Calculated properties

AM05 run on InScN2 (space group #166), -0.75% biaxial strain in the (0001) plane (remark: without LO-TO splitting) finished: maximum zone-center phonon frequency (no LO-TO splitting) = 584 cm^-1
MACE-MPA-0 (machine-learned potential) run on IrRuO4 (space group #65) (remark: without LO-TO splitting) finished: maximum zone-center phonon frequency (no LO-TO splitting) = 633 cm^-1
PET-OMat-S (machine-learned potential) run on InBSb2 (space group P3m1) (remark: without LO-TO splitting) finished: maximum zone-center phonon frequency (no LO-TO splitting) = 483 cm^-1
LDA run on zinc-blende GaSb (space group #216) (remark: without LO-TO splitting) finished: maximum zone-center phonon frequency (no LO-TO splitting) = 230 cm^-1; vs experiment: highest zone-centre phonon 226 cm⁻¹ (by Raman scattering, on a bulk sample)
PET-OMat-S (machine-learned potential) run on Ni6PtCo (space group #123) (remark: without LO-TO splitting) finished: maximum zone-center phonon frequency (no LO-TO splitting) = 270 cm^-1
PET-OMat-S (machine-learned potential) run on GaInPAs (space group #160) (remark: without LO-TO splitting) finished: maximum zone-center phonon frequency (no LO-TO splitting) = 304 cm^-1
SevenNet-0 (machine-learned potential) run on willemite-II Si3N4 (space group I-43d), at 4 GPa (remark: without LO-TO splitting) finished: maximum zone-center phonon frequency (no LO-TO splitting) = 936 cm^-1; vs experiment: Si3N4 (beta, P63/m) at ambient pressure: highest zone-centre phonon 1045 cm⁻¹ (ceramic, 300 K, micro-Raman)
GGA-PBE run on Cd3Cs2P2Se (space group #191) (remark: without LO-TO splitting) finished: maximum zone-center phonon frequency (no LO-TO splitting) = 409 cm^-1
PET-OMAD-S (machine-learned potential) run on Al2Ga2InSb5 (space group #8) (remark: without LO-TO splitting) finished: maximum zone-center phonon frequency (no LO-TO splitting) = 310 cm^-1
GGA-PBEsol run on InSnTe2 (space group P4/mmm), -1% biaxial strain in the (001) plane (remark: without LO-TO splitting) finished: maximum zone-center phonon frequency (no LO-TO splitting) = 100 cm^-1
MACE-MPA-0 (machine-learned potential) run on Li2SbNbO6 (space group R-3) (remark: without LO-TO splitting) finished: maximum zone-center phonon frequency (no LO-TO splitting) = 802 cm^-1
GGA-PBE run on cubic CsO4Cl (space group #216) (remark: without LO-TO splitting) finished: maximum zone-center phonon frequency (no LO-TO splitting) = 1013 cm^-1
GGA-PBEsol run on SnMgO3 (space group #221) (remark: without LO-TO splitting) finished: maximum zone-center phonon frequency (no LO-TO splitting) = 783 cm^-1
GGA-PBEsol run on SrPbSn2O6 (space group Pmm2) (remark: without LO-TO splitting) finished: maximum zone-center phonon frequency (no LO-TO splitting) = 735 cm^-1
PET-OMat-S (machine-learned potential) run on ZnMg3O4 (space group #65), -0.8% uniaxial strain along [010] (remark: without LO-TO splitting) finished: maximum zone-center phonon frequency (no LO-TO splitting) = 550 cm^-1
PET-OMAD-S (machine-learned potential) run on SnSi3 (space group #160), on the lattice of GeSi3 (remark: without LO-TO splitting) finished: maximum zone-center phonon frequency (no LO-TO splitting) = 522 cm^-1
PET-OMat-S (machine-learned potential) run on Ni3Pd2IrFe2 (space group #25) (remark: without LO-TO splitting) finished: maximum zone-center phonon frequency (no LO-TO splitting) = 252 cm^-1
GGA-PBEsol run on Sc2O3 (space group #167) (remark: without LO-TO splitting) finished: maximum zone-center phonon frequency (no LO-TO splitting) = 638 cm^-1; vs experiment: Sc2O3 (Ia-3): highest zone-centre phonon 669 cm⁻¹ (powder, Raman)
GGA-PBE run on LaF3 (space group #62) (remark: without LO-TO splitting) finished: maximum zone-center phonon frequency (no LO-TO splitting) = 432 cm^-1
GGA-PBEsol run on Cd2SeS (space group P63mc) (remark: without LO-TO splitting) finished: maximum zone-center phonon frequency (no LO-TO splitting) = 287 cm^-1
LDA run on GaInSeTe (space group #160) (remark: without LO-TO splitting) finished: maximum zone-center phonon frequency (no LO-TO splitting) = 253 cm^-1
LDA run on AlOs2Mo (space group #225), on the lattice of MoFe2Al (remark: without LO-TO splitting) finished: maximum zone-center phonon frequency (no LO-TO splitting) = 433 cm^-1
GGA-PBE run on zinc-blende ZnSe, +1.5% biaxial strain in the (001) plane (remark: without LO-TO splitting) finished: maximum zone-center phonon frequency (no LO-TO splitting) = 214 cm^-1; vs experiment: unstrained ZnSe (zincblende, F-43m): highest zone-centre phonon 207 cm⁻¹ (Raman scattering)
PET-OMAD-S (machine-learned potential) run on TiZrGe2 (space group #123) (remark: without LO-TO splitting) finished: maximum zone-center phonon frequency (no LO-TO splitting) = 283 cm^-1